ThSi2-type yttrium disilicide, +3.6% biaxial strain in the (001) plane
functional: r2SCAN-L
cell volume per atom: 19.2 Å³/atom
observed: unstrained YSi2 (P6/mmm): volume 17.71 Å³/atom (diffraction)